{"compound": "Bi3Rb2", "space_group": "No. 69", "method": "DFT-LDA", "remark": "doubtful: it includes the strain energy of another functional's geometry", "enthalpy of formation [eV atom⁻¹]": -0.27}
{"compound": "HfMo2VO8", "space_group": "P-4m2", "method": "LAK", "remark": "doubtful: it includes the strain energy of another functional's geometry", "enthalpy of formation [eV atom⁻¹]": -2.62}
{"compound": "PdRuSc", "space_group": "No. 74", "method": "MACE-MPA-0 (machine-learned potential)", "enthalpy of formation [eV atom⁻¹]": -0.45}
{"compound": "zirconium ditelluride", "space_group": "No. 36", "experiment": "ZrTe2 (P-3m1): formation enthalpy = -294.1 kJ/mol (powder, 298.15 K, fluorine combustion calorimetry)", "method": "PET-MAD-S 1.6 (machine-learned potential)", "remark": "doubtful: it includes the strain energy of another functional's geometry", "enthalpy of formation [eV atom⁻¹]": -1.04}
{"compound": "BiNaTe2", "space_group": "No. 156", "method": "PW91", "remark": "doubtful: it includes the strain energy of another functional's geometry", "enthalpy of formation [eV atom⁻¹]": -0.41}
{"compound": "Cl3P3Sr2Zr2", "space_group": "No. 38", "method": "PET-OMAD-S (machine-learned potential)", "enthalpy of formation [eV atom⁻¹]": -1.42}
{"compound": "O6SnSrTi2", "space_group": "No. 38", "method": "DFT (r2SCAN)", "enthalpy of formation [eV atom⁻¹]": -2.94}
{"compound": "SSe5Sn3", "space_group": "No. 156", "method": "PET-OMAD-S (machine-learned potential)", "remark": "doubtful: it includes the strain energy of another functional's geometry", "enthalpy of formation [eV atom⁻¹]": -0.35}
{"compound": "CdO6Sn3Zn2", "space_group": "No. 99", "method": "PBE+D3(BJ)", "enthalpy of formation [eV atom⁻¹]": -1.11}
{"compound": "As4Mg2SiSn", "space_group": "No. 82", "method": "rev-vdW-DF2", "enthalpy of formation [eV atom⁻¹]": -0.27}
{"compound": "RuSi2", "space_group": "No. 225", "experiment": "RuSi2 (phase not stated): formation enthalpy = -16 kcal/mol (298 K)", "method": "DFT (PBEsol)", "enthalpy of formation [eV atom⁻¹]": -0.30}
{"compound": "MoNbTe4", "space_group": "No. 187", "method": "PET-OMat-S (machine-learned potential)", "remark": "doubtful: it includes the strain energy of another functional's geometry", "enthalpy of formation [eV atom⁻¹]": -0.35}
{"compound": "AlGaN2", "space_group": "No. 156", "method": "DFT (PBE)", "enthalpy of formation [eV atom⁻¹]": -0.91}
{"compound": "AlAsPSb", "space_group": "No. 156", "method": "SCAN", "remark": "doubtful: it includes the strain energy of another functional's geometry", "enthalpy of formation [eV atom⁻¹]": -0.13}
{"compound": "AlCoNiTi", "space_group": "No. 47", "method": "DFT (PBE)", "enthalpy of formation [eV atom⁻¹]": -0.50}
{"compound": "Al6DyFe6", "space_group": "No. 71", "method": "DFT (PBE)", "enthalpy of formation [eV atom⁻¹]": -0.39}